In the lab, AlSb (F-43m) shows a volume of 28.86 Å³/atom (diffraction). At the SevenNet-0+D3(BJ) (machine-learned potential) level, AlSb in F-43m, #216 shows a V/N of 29.2 Å^3/atom.